Simulation summary

Q: What does HSE12 give for orthorhombic Ge2Mo?
A: The volume is 15 Å³ per atom.
In the lab, it shows a volume of 15.65 Å³/atom (diffraction).